First-principles data

When BeS (F-43m) is measured, the band gap is 5.5 eV. With HSE, we obtain for zincblende BeS a computed electronic band gap of 4.09 eV.
Calculations on Cu2SnBr6 [R-3] (at 2 GPa) with DD-RSH-CAM yield a computed min. direct gap of 2.670 eV.
With r²SCAN, we obtain for BaAlSnH [P3m1] (remark: doubtful: two programs disagree under PBEsol) a harmonic mean of the directional hole effective masses of 0.226 m_e.
Calculations on tetragonal Al3MgBa [I-4m2, no. 119] (ε_[100] = +1%, uniaxial) with HSE (remark: without LO-TO splitting) yield a highest optical phonon frequency at Γ of 316 cm-1.
With GGA-PBEsol, we obtain for orthorhombic CuPtZr4 [Cmmm, no. 65] (remark: without LO-TO splitting) a highest optical phonon frequency at Γ of 219 cm-1.
With HSE12, we obtain for tetragonal W2VZr [P4/mmm, no. 123] (at the lattice parameters of NbVW2) a density of electronic states g(E) within roughly 0.2 eV on either side of the Fermi level of 0.883 states/eV per atom and an avg. Fermi velocity vF of 5.666 10⁵ m/s.
Calculations on monoclinic ZnNaRbO2 [C2/c, no. 15] (at the lattice parameters of KNaZnO2) with r²SCAN yield a computed electronic band gap of 2.61 eV.
Calculations on CaCuO2 [P4/mmm] with OFR2 yield an E_f of -1.90 eV per atom.
Calculations on rhombohedral Mo2Ti3Si2C7 [R3m, no. 160] with HSE12 yield an average volume per atom of 12.0 Å³ per atom.
Measurements on BaO (Fm-3m) find a highest zone-centre phonon of 146 cm⁻¹ (infrared TO mode). With r²SCAN, we obtain for NiAs-type BaO [P63/mmc, no. 194] (remark: without LO-TO splitting) a highest optical phonon frequency at Γ of 432 cm-1.
With r²SCAN, we obtain for triclinic Cs2As2TeSSe4 [P1, no. 1] an E_f of -0.52 eV per atom.
Calculations on MgPtPdGa [Pmmm] with optB88-vdW yield a density of electronic states g(E) within roughly 0.2 eV on either side of the Fermi level of 0.382 states/eV per atom and an avg. Fermi velocity vF of 6.997 10⁵ m/s.
With SOGGA, we obtain for trigonal Zn2MgSrGe2 [P-3m1, no. 164] an E_f of -0.35 eV per atom.
Calculations on hexagonal Mn2Ge [P63/mmc, no. 194] ((0001) in-plane biaxial strain of +1%) with r²SCAN (remark: without LO-TO splitting) yield a highest optical phonon frequency at Γ of 268 cm-1.
As measured, unstrained SiC (P3m1) has a volume of 10.34 Å³/atom (diffraction). With Tersoff (force field), we obtain for 10H-SiC [P3m1, no. 156] (ε_[0001] = -1%, uniaxial) an average volume per atom of 10.3 Å³ per atom.
With PBEsol+SOC, we obtain for trigonal NbHfWO6 [P312, no. 149] (at the lattice parameters of WHfTiO6) a density of electronic states g(E) within roughly 0.2 eV on either side of the Fermi level of 0.738 states/eV per atom.